MACE-MPA-0 (machine-learned potential) run on InGa3AlSb5 (No. 44), -1.2% biaxial strain parallel to (001) finished: energy relative to the unstrained cell = 1.750 meV/atom, mean in-plane stress, positive in tension = -0.760 GPa
PBEsol run on Co3NiGe2Si2 (Pm), on the lattice of Pt3NiGe2Si2 finished: mean distance to the nearest neighbour = 2.391 Å, mean distance from the Co site to its 10 nearest neighbours = 2.661 Å
PBEsol run on Rb2ScAgCl6 (P4/mmm), +3% uniaxial strain along [110] finished: hole mass (harmonic mean over directions) = 0.818 m_e, energy relative to the unstrained cell = 2.141 meV/atom, uniaxial stress, positive in tension = 0.876 GPa
PBE run on MnSnSe3 (No. 146), uniaxially strained by -2% along [0001] finished: volume = 24.5 Å³ per atom
PET-MAD-S 1.6 (machine-learned potential) run on PdNiGe2 (Pmn21), +2% uniaxial strain along [001] finished: volume = 14.9 Å³ per atom
PBE run on KAg2AsO4 (No. 121), uniaxially strained by +1.5% along [110] finished: energy relative to the unstrained cell = 0.386 meV/atom, uniaxial stress, positive in tension = 0.527 GPa
PBE run on In4P3N (No. 215), -0.8% biaxial strain parallel to (001) finished: energy relative to the unstrained cell = 0.931 meV/atom, mean in-plane stress, positive in tension = -0.756 GPa
PET-OMAD-S (machine-learned potential) run on ordered Ge0.9Si0.1 (No. 160), -3.6% biaxial strain parallel to (0001), zero out-of-plane strain finished: energy relative to the unstrained cell = 33.30 meV/atom, mean in-plane stress, positive in tension = -7.141 GPa
HSE06@PBE run on InGaS2 (P-6m2), -1.5% uniaxial strain along [0001] finished: calculated smallest direct gap = 1.710 eV
MACE-MPA-0 (machine-learned potential) run on Pt6Ge2Si (P-6), -2.4% biaxial strain in the (11-20) plane finished: volume = 15.4 Å³ per atom
LDA run on ordered Mg0.5Zn0.5O (No. 156), +1% biaxial strain parallel to (11-20) finished: energy relative to the unstrained cell = 1.114 meV/atom, mean in-plane stress, positive in tension = 1.593 GPa
PBEsol+U run on BaSrNiWO6 (No. 216) finished: net magnetic moment = 0.20 μB per atom
PBE run on Ti2NbPt (Fm-3m) finished: elastic constant C44 = 57.93 GPa, Poisson's ratio (Hill average) = 0.329, longitudinal speed of sound in a polycrystal = 5.115 km/s, transverse speed of sound in a polycrystal = 2.582 km/s, elastic Debye temperature = 341.7 K
TPSS run on MoP (No. 194), initial symmetry P63mc (remark: doubtful: it includes the strain energy of another functional's geometry) finished: energy relative to the P63/mmc structure = 30.25 meV/atom
r²SCAN run on CoNiGe2 (No. 31) (remark: doubtful: it includes the strain energy of another functional's geometry) finished: formation energy = -0.19 eV per atom
r²SCAN run on AuInSn (Amm2), +2% uniaxial strain along [001] finished: longest distance from Au to its first shell of neighbours = 2.911 Å, mean transverse strain = -0.719 %
CHGNet 0.3.0 (machine-learned potential) run on ZnSeO4 (No. 13) finished: lowest optical phonon at the zone centre (negative if imaginary) = 89.87 cm⁻¹
PBE run on MgCoO2 (No. 31) finished: net magnetic moment = 0.75 μB per atom
revPBE run on HfVZr2S8 (C2/m) finished: calculated band gap = 0.00 eV
PBE run on orthorhombic PtSi (No. 62), uniaxially strained by -0.8% along [001] finished: lattice constant a = 5.662 Å, lattice constant b = 3.644 Å, lattice constant c = 5.945 Å, density = 12.09 g/cm³, mean distance to the nearest neighbour = 2.437 Å, shortest distance from Si to its first shell of neighbours = 2.437 Å [measured: PtSi (Pnma): a = 5.577, b = 3.587, c = 5.916 Å (diffraction, on the paper's own axes); unstrained PtSi (MnP type, Pnma): density = 12.394 g/cm³ (X-ray density)]
PBE run on ordered W0.5Mo0.5O3 (No. 103), -1% biaxial strain parallel to (100) finished: volume = 13.7 Å³ per atom
r²SCAN run on tetragonal SrBi2Ta2O9, at 4 GPa finished: volume = 13.1 Å³ per atom [measured: SrBi2Ta2O9 (I4/mmm) at ambient pressure: volume = 13.85 Å³/atom (diffraction)]
PBE run on In3GaAlSb5 (No. 8), +3% biaxial strain parallel to (100), zero out-of-plane strain finished: mean distance to the nearest neighbour = 2.796 Å, shortest distance from Ga to its first shell of neighbours = 2.726 Å, longest distance from Ga to its first shell of neighbours = 2.808 Å
MEAM (force field) run on MnNi3 (No. 221), -1.6% biaxial strain parallel to (110) finished: volume = 11.1 Å³ per atom [measured: unstrained MnNi3 (Pm-3m): volume = 11.60 Å³/atom (diffraction)]
PBE+D3(BJ) run on Bi2S3 (No. 62), uniaxially strained by -2% along [010] finished: energy relative to the unstrained cell = 2.417 meV/atom, uniaxial stress, positive in tension = -1.563 GPa
GW (G₀W₀@PBE) run on Ta2O5 (No. 65), uniaxially strained by +3% along [100] finished: calculated smallest direct gap = 3.845 eV [measured: unstrained Ta2O5 (Amm2): band gap = 4.0 eV (powder, diffuse reflectance)]
PBEsol run on InGaO3 (No. 161), uniaxially strained by -0.8% along [11-20] finished: energy relative to the unstrained cell = 0.496 meV/atom, uniaxial stress, positive in tension = -1.803 GPa
r²SCAN run on NaBe2Ge2 (P4/nmm), on the lattice of CaBe2Ge2 finished: calculated band gap = 0.00 eV
r²SCAN run on Sn3Se4S2, sheet, +2% uniaxial strain in its plane, at right angles to a shortest lattice vector finished: ionization potential = 6.60 eV
rigid-ion Morse (force field) run on Ba2TiSnO6 (No. 123), +3% biaxial strain parallel to (001) finished: energy relative to the unstrained cell = 17.49 meV/atom, mean in-plane stress, positive in tension = 6.613 GPa
PBE run on AlB4N4P (No. 160), +1.5% biaxial strain parallel to (0001), zero out-of-plane strain finished: density of states within about 0.2 eV of the Fermi level = 0.029 states/eV per atom, energy relative to the unstrained cell = 6.096 meV/atom, mean in-plane stress, positive in tension = 8.199 GPa
HSE06 run on ordered In0.5Ga1.5O3 (No. 148) finished: calculated band gap = 3.44 eV [measured: In0.5Ga1.5O3 (alloy, monoclinic beta-Ga2O3 type (dominant), C2/m): band gap = 4.55 eV (film)]